DFT results

Task: estimate the DFT-HSE06 result for scandium(III) telluride in Fddd (+1% isotropic strain within the (100) plane).
Answer: volume per atom 30.5 Å³ per atom
Experiment gives unstrained Sc2Te3 (Fddd) a volume of 29.41 Å³/atom (298 K, diffraction).

Task: estimate the DFT-HSE06 result for LaCuZnGe$_{2}$ in I$\bar{4}$m2.
Answer: volume per atom 19.0 Å³ per atom